First-principles data

Crystal; Space group; Case; Theory; Remark; Result; measured
monoclinic Sb2AsS2; C2/m; +0.75% isotropic strain within the (001) plane; HSE06+D3; -; calculated band gap 0.6 eV; -
Rb2PdPtO4; P1; -; PBEsol; doubtful: it relaxed to a cell whose proportions differ from the given one's by over 8%; calculated band gap 0.0 eV; -
CuAl2-type Ta2Ni; -; -; EAM (force field); -; volume 15 Å³/atom; volume 15.55 Å³/atom (diffraction)
tetragonal Sn2ZrPbO6; P4mm; under 7.5 GPa; HSE06; -; calculated band gap 2.7 eV; -
monoclinic AgCu2In5; Cm; under biaxial strain of -2.4% in the (001) plane, other dimensions fixed; HSE06; -; "energy relative to the unstrained cell 11.01 meV/atom; mean in-plane stress, positive in tension -3.746 GPa"; -
monoclinic CoPt3; C2/m; all spins aligned parallel; LDA; -; "density of states within about 0.4 eV of the Fermi level 1.279 states/eV per atom; spin polarisation near the Fermi level -27.76 %; largest spin moment on one atom 1.861 μB"; CoPt3 (Cu3Au type, Pm-3m): ordered moment 1.64 μB (for Co, atomically ordered)
Mn2Ni3Au3; Pmmm; -; PBEsol; doubtful; spin polarisation near the Fermi level 32.46 %; -
AlIn2GaN4; I-4; -; HSE06; -; "calculated smallest direct gap 2.079 eV; median energy of the optical transitions 7.718 eV"; -
monoclinic Ca2Cu3PdGe2P2; C2; +1.6% isotropic strain within the (001) plane; r2SCAN; -; "longest distance from Cu to its first shell of neighbours 2.479 Å; strain normal to the (001) plane -1.461 %"; -
monoclinic Cs2SiS3; C2/m; +3% strain applied along the [100] axis; HSE06; -; "longest distance from S to its first shell of neighbours 2.197 Å; mean transverse strain -0.648 %"; -
monoclinic Mn2FeF9; C2/c; -; PBE+U; -; largest spin moment on one atom 4.460 μB; -
rhombohedral SbTlF6; R-3; -; LDA; -; calculated smallest direct gap 4.370 eV; -
trigonal Cd3SeTe2; P-3m1; -; PET-MAD-S 1.6 (machine-learned potential); -; volume 26 Å³/atom; -
orthorhombic H5NCl2; Imm2; -; PBEsol+D3; -; energy of formation -0.9 eV/atom; -
TaMnC; P-62m; -; PBEsol; -; volume 10 Å³/atom; -
rhombohedral Li2ReO3; R-3c; -; LDA; not the ground state; calculated band gap 0.0 eV; -